Measurements on GeS (layered orthorhombic, Pnma) find a smallest direct gap of 1.66 eV (nanostructure, 300 K, photoluminescence). According to HSE, GeS (Pnma) has a calculated minimum direct band gap of 0.37 eV.

According to HSE, Nd6Mg3GeSe14 (P3) (remark: 4f levels left out) has a calculated minimum direct band gap of 2.49 eV.

At the HSE level, Sb6As8Te21 (P31c) shows a calculated minimum direct band gap of 0.82 eV.

At the HSE level, (H3O)Cd(HCl)BrClF (C2/m) shows a calculated minimum direct band gap of 4.06 eV and a bandgap calculated with spin–orbit coupling (SOC) of 4.05 eV.

At the HSE level, Zn2Sn2AsP3 (C2) shows a calculated minimum direct band gap of 1.40 eV, a bandgap calculated with spin–orbit coupling (SOC) of 1.36 eV, a volumetric mass density of 4.75 g/cc and a formation energy with respect to competing phases of 3 meV per atom.

Experimentally, Tl3NbS4 (I-43m) has an optical gap of 2.5 eV (optical transmittance edge). According to HSE, Tl3NbS4 (Pnma) has a calculated minimum direct band gap of 3.00 eV and a bandgap calculated with spin–orbit coupling (SOC) of 2.77 eV.

In the lab, CaIn2S4 (Fd-3m) shows an optical gap of 2.03 eV (powder, direct, hydrothermal microspheres, UV-Vis DRS Tauc plot). According to HSE, CaIn2S4 (Fddd) has a calculated minimum direct band gap of 3.24 eV.

At the HSE level, Be4GeSi2BC3N (R3m) shows a calculated minimum direct band gap of 3.33 eV.

At the HSE level, Zn4BeS5 (I-4m2) shows a calculated minimum direct band gap of 3.81 eV.

According to HSE, CuIn2Al2F15 (R-3c) has a calculated minimum direct band gap of 4.15 eV and a bandgap calculated with spin–orbit coupling (SOC) of 4.09 eV.

According to HSE06+D3, In7Te10 (R32) has a calculated minimum direct band gap of 1.76 eV, a bandgap calculated with spin–orbit coupling (SOC) of 1.52 eV, a volumetric mass density of 5.98 g/cc and a formation energy with respect to competing phases of 5 meV per atom.

According to HSE, GaSi2O4(AsO4) (P32) has a calculated minimum direct band gap of 5.61 eV and a bandgap calculated with spin–orbit coupling (SOC) of 5.52 eV.

According to HSE, Cd2SnGeN4 (I-42m) has a calculated minimum direct band gap of 0.79 eV and a bandgap calculated with spin–orbit coupling (SOC) of 0.78 eV.

At the HSE level, λ-SmBO3 (remark: 4f levels left out) shows a calculated minimum direct band gap of 6.47 eV.

At the HSE level, La3Bi5O8I8 (Cmm2) shows a calculated minimum direct band gap of 3.19 eV.

According to HSE, Hg10Zn6BeTcO18 (P1) has a calculated minimum direct band gap of 2.20 eV.